HSE06 hybrid DFT gives antiperovskite La3SnN a theoretical energy band gap of 0.00 eV. HSE06 hybrid DFT gives orthorhombic LiAlSe2 (lithium aluminum selenide) [No. 33] a theoretical direct band gap of 4.17 eV and a theoretical electronic band gap Eg with SOC included of 4.05 eV. In the lab, it shows a band gap of 3.6 eV (powder, optical band gap). r2SCAN meta-GGA gives a (201)-oriented surface of monoclinic Cd4GeS6 (cadmium thiogermanate) [No. 9] a surface energy of 0.44 J/m2. r2SCAN meta-GGA gives TaReSi [P-62m] an average volume per atom of 14.7 Å³/atom. r²SCAN0 predicts that Ge3SiO8 [P3221] has a theoretical direct band gap of 7.28 eV, a theoretical electronic band gap Eg with SOC included of 7.25 eV, a theoretical density of 3.89 g/cm³ and an energy relative to competing phases of 48 meV/atom. r2SCAN meta-GGA predicts that Sr7Cu44As23 [Fm-3m] has a theoretical density of 7.37 g/cm³, an energy relative to competing phases of 7 meV/atom, an atomisation energy per atom of 3.66 eV/atom and a total DOS at the Fermi energy of 0.34 per eV per atom. r²SCAN+U predicts that an Ag interstitial defect in triclinic BaDyFe4O7 [No. 1] (remark: with the framework broken) has an interstitial silver binding energy of -3.00 eV. r2SCAN meta-GGA gives the (310) surface of PtPb2 [I4/mcm] a surface energy of 0.43 J/m2. r²SCAN+rVV10 predicts that rhombohedral NiB4 [No. 166] has an average volume per atom of 7.2 Å³/atom. r²SCANh gives monoclinic Cu24NbP7Se16S16 [No. 8] a theoretical electronic band gap Eg with SOC included of 1.53 eV, a theoretical density of 4.95 g/cm³ and an energy relative to competing phases of 37 meV/atom. HSE06 hybrid DFT predicts that MgZn2Te3 [Imm2] has a theoretical energy band gap of 2.49 eV. HSE06 hybrid DFT gives triclinic PdSc7W12O48 [No. 1] a theoretical direct band gap of 2.51 eV. an independent-particle absorption spectrum (r²SCAN, shifted to G0W0's gap) predicts that cubic ordered ZnSe0.75S0.25 [No. 215] (gap: G0W0, wavelength: 589, thickness: 500) has a theoretical energy of the absorption threshold above the fundamental gap of 0.02 eV, a refractive index n (λ = 589 nm) of 2.49 and a birefringence at 589 nm of 0.000. r²SCAN+U predicts that orthorhombic CoTi2O5 (cobalt dititanate) [No. 63] has a theoretical density of 4.24 g/cm³ and an energy relative to competing phases of -5 meV/atom. r2SCAN meta-GGA gives Sr2GeSe4 [Ama2] an electronic contribution to the dielectric constant from r2SCAN of 5.53. r2SCAN meta-GGA predicts that Mo2Fe3Si [P63/mmc] has a net magnetization of 1.23 μ_B/atom. HSE06 hybrid DFT predicts that TlTbTe2 [R-3m] (remark: 4f levels left out) has a theoretical direct band gap of 1.90 eV. r²SCANh gives cubic Zn26InS27 [No. 216] a formation energy of -0.98 eV/atom. r²SCAN+rVV10 gives triclinic ordered Mg0.75Zn0.25Te [No. 1] a net magnetization of 0.00 μ_B/atom. r2SCAN meta-GGA gives the (110) surface of CsK(ClO4)2 [P21/m] a surface energy of 0.16 J/m2. r2SCAN meta-GGA predicts that tetragonal Hf2Zr2O(100) surface [No. 123] has a r²SCAN adsorption energy E_ads of molecularly adsorbed N2 of -3.91 eV. r2SCAN meta-GGA predicts that monoclinic Ir3Al5(221) surface [No. 15] has a surface energy of 1.65 J/m2. the study of adsorption in HSE06 (starting from r²SCAN's structures) predicts that a (0001)-oriented surface of rhombohedral Ba3Mn2O8 (barium manganate(V)) [No. 166] has a H2O adsorption energy (HSE06) of -0.73 eV, a NH3 adsorption energy (HSE06) of -0.49 eV and a H2O adsorption energy minus NH3 adsorption energy with the HSE06 hybrid functional of -0.24 eV. an independent-particle absorption spectrum (r²SCAN, shifted to G0W0's gap) gives triclinic Sr4ZrN4 [No. 2] (gap: G0W0, wavelength: 589, thickness: 500) a theoretical energy of the absorption threshold above the fundamental gap of 0.72 eV, a refractive index n (λ = 589 nm) of 2.55 and a birefringence at 589 nm of 0.109.